Simulation summary

SnPb₂Mg₂S₅ [R3m], S-site I (site 1 of 5), on 1 of 15 sublattice sites by r²SCAN -> computed largest Eg near the Fermi energy 0.338 eV, computed energy separation between the highest filled and lowest empty states 0.000 eV
SnCaSr₂Te₄ [P2/m], Sn-site Al, on 1 of 4 sublattice sites by M08-HX (remark: doubtful: a hybrid seldom loses a moment, so this one has probably kept a false state from its start) -> computed largest Eg near the Fermi energy 1.593 eV, computed energy separation between the highest filled and lowest empty states 0.000 eV, net spin magnetic moment per cell 0.000 μB, highest spin moment of any atom 0.000 μB
Ni₂Y₂O₇ [Fd3̄m] by r²SCAN -> computed largest Eg near the Fermi energy 0.812 eV, computed energy separation between the highest filled and lowest empty states 0.812 eV
α-Li₂O, Li-site Cd, on 1 of 32 sublattice sites by DD-r2SCANH -> computed largest Eg near the Fermi energy 4.522 eV, computed energy separation between the highest filled and lowest empty states 2.837 eV, net spin magnetic moment per cell 1 μB, highest spin moment of any atom 0.136 μB; vs observed: undoped Li2O (Fm-3m): band gap = 8.0 eV
Al₄P₃As [Pmm2], neutral As-site vacancy, 32-atom host supercell by DD-r2SCANH (remark: doubtful) -> computed largest Eg near the Fermi energy 0.825 eV
monazite-type BiPO₄ [P2₁/c], P-site Si, on 1 of 4 sublattice sites by PBE0 -> computed largest Eg near the Fermi energy 4.060 eV, computed energy separation between the highest filled and lowest empty states 1.676 eV, net spin magnetic moment per cell 1 μB, highest spin moment of any atom 0.526 μB; vs observed: undoped BiPO4 (P21/c): band gap = 4.49 eV (powder, diffuse reflectance)
Bi₂Si₃O₉ [P6₃/m], Bi-site K, on 1 of 4 sublattice sites by r²SCAN -> computed largest Eg near the Fermi energy 2.434 eV, computed energy separation between the highest filled and lowest empty states 1.614 eV
In2GaAl5N8 [Cm] by r²SCAN -> computed largest Eg near the Fermi energy 2.346 eV, computed energy separation between the highest filled and lowest empty states 2.346 eV
NiCdCs₂F₆ [Fm3̄m] by HSE12s (remark: not the ground state) -> computed largest Eg near the Fermi energy 6.381 eV, computed energy separation between the highest filled and lowest empty states 6.381 eV, highest spin moment of any atom 1.831 μB
MgKSbCl₆ [P312] by AM05 -> computed largest Eg near the Fermi energy 3.382 eV, computed energy separation between the highest filled and lowest empty states 3.382 eV
Lu₂Si₂O₇ [P2₁/c], neutral He interstitial defect, 44-atom host supercell by DD-r2SCANH -> computed largest Eg near the Fermi energy 8.531 eV, computed energy separation between the highest filled and lowest empty states 8.531 eV; vs observed: undoped Lu2Si2O7 (C2/m): optical gap = 7.15 eV (10 K, exciton peak in synchrotron VUV luminescence excitation)
CdZn7S8 [Pm], Hg substituting for Zn (site 4 of 7), 1 in 14 by DD-r2SCANH -> computed largest Eg near the Fermi energy 3.354 eV, computed energy separation between the highest filled and lowest empty states 3.354 eV
Li₂KAs [R3̄m], neutral Li interstitial, 52-atom host supercell by r²SCAN -> computed largest Eg near the Fermi energy 0.864 eV, computed energy separation between the highest filled and lowest empty states 0.000 eV
eta-UO₃ by HSE -> computed largest Eg near the Fermi energy 3.703 eV, computed energy separation between the highest filled and lowest empty states 3.703 eV; vs observed: UO3 (phase not stated): band gap = 2.3 eV
Sb₂S₂Se [C2/m] by HSE06+D3(BJ) -> computed largest Eg near the Fermi energy 1.208 eV, computed energy separation between the highest filled and lowest empty states 1.208 eV; vs observed: Sb2S2Se (alloy, Pnma): band gap = 1.42 eV (film, optical transmission)
CsKPdH2 [I4mm] by HSE -> computed largest Eg near the Fermi energy 1.702 eV, computed energy separation between the highest filled and lowest empty states 1.702 eV
MgCdSSe [P3m1], As substituting for S (next to 3 Cd and 1 Mg), 1 in 8 by HSE -> computed largest Eg near the Fermi energy 1.525 eV, computed energy separation between the highest filled and lowest empty states 0.000 eV, highest spin moment of any atom 0.312 μB
cubic CaSiO3 perovskite [Pm-3m], Ta substituting for Ca, 1 in 8 by HSE -> computed largest Eg near the Fermi energy 4.217 eV, net spin magnetic moment per cell 3 μB, highest spin moment of any atom 2.165 μB
AlGaB₂P₄ [Pm], neutral antisite Al on the Ga sublattice, 64-atom host supercell by r²SCAN -> computed largest Eg near the Fermi energy 0.801 eV, computed energy separation between the highest filled and lowest empty states 0.801 eV
Ga₈P₅As₃ [R3m] by r²SCAN -> computed largest Eg near the Fermi energy 1.380 eV, computed energy separation between the highest filled and lowest empty states 1.380 eV
SnGe₂N₄ [I4̄2d], neutral antisite Sn on the Ge sublattice, 28-atom host supercell by MS1 -> computed largest Eg near the Fermi energy 1.335 eV, computed energy separation between the highest filled and lowest empty states 1.335 eV
CdMgS₂ [P3m1], Cd-site Ag (site 2 of 3), on 1 of 9 sublattice sites by r²SCAN -> computed largest Eg near the Fermi energy 2.094 eV, computed energy separation between the highest filled and lowest empty states 0.000 eV
AlGa₂In₂N₅ [I4̄m2], neutral antisite Ga on the In sublattice, 50-atom host supercell by HSE -> computed largest Eg near the Fermi energy 2.015 eV, computed energy separation between the highest filled and lowest empty states 2.015 eV
In₃Bi₂SbTe₉, neutral antisite Bi on the In sublattice (site 2 of 2) in a sheet, 30-atom host supercell by HSE -> computed largest Eg near the Fermi energy 0.892 eV, computed energy separation between the highest filled and lowest empty states 0.892 eV
cubic TaKO₃, Ta-site Ga, on 1 of 8 sublattice sites by LAK -> computed largest Eg near the Fermi energy 2.608 eV, computed energy separation between the highest filled and lowest empty states 0.000 eV; vs observed: undoped TaKO3 (Pm-3m): band gap = 3.6 eV (powder, diffuse reflectance absorption spectroscopy)
hexagonal LaBr₃ by evGW@r2SCAN -> computed largest Eg near the Fermi energy 7.042 eV, computed energy separation between the highest filled and lowest empty states 7.042 eV; vs observed: band gap = 5.9 eV
hexagonal Ga₂S₃ [P6₁], S-site C (site 3 of 3), on 1 of 18 sublattice sites by HSE -> computed largest Eg near the Fermi energy 2.631 eV, computed energy separation between the highest filled and lowest empty states 2.631 eV, net spin magnetic moment per cell 2 μB, highest spin moment of any atom 1.098 μB; vs observed: undoped Ga2S3 (α): band gap = 3.42 eV (77 K, transmission and reflectivity)
Sc5Al3N8 [Pmmm] by GGA-PBEsol -> computed largest Eg near the Fermi energy 0.309 eV, computed energy separation between the highest filled and lowest empty states 0.309 eV
LiO [P4₂/mnm], Li-site Mg, on 1 of 16 sublattice sites by HSE -> computed largest Eg near the Fermi energy 2.572 eV, computed energy separation between the highest filled and lowest empty states 2.572 eV, net spin magnetic moment per cell 1 μB, highest spin moment of any atom 0.464 μB; vs observed: undoped LiO (P63/mmc): optical gap = 3.0 eV (powder, 295 K, UV/Vis diffuse reflectance)
PtSn₃S₇Te [R3m], neutral antisite S on the Sn sublattice, 24-atom host supercell by BLYP -> computed largest Eg near the Fermi energy 0.458 eV, computed energy separation between the highest filled and lowest empty states 0.458 eV
WNiO₄ [C2/m] by TASK -> computed largest Eg near the Fermi energy 2.214 eV, computed energy separation between the highest filled and lowest empty states 2.214 eV; vs observed: WNiO4 (wolframite, P2/c): band gap = 2.97 eV
InGa3N4 [Pmm2] by GGA-PBEsol -> computed largest Eg near the Fermi energy 0.861 eV, computed energy separation between the highest filled and lowest empty states 0.861 eV; vs observed: InGa3N4 (alloy, P63mc): band gap = 2.55 eV (film, 105 nm, 295 K, optical transmission)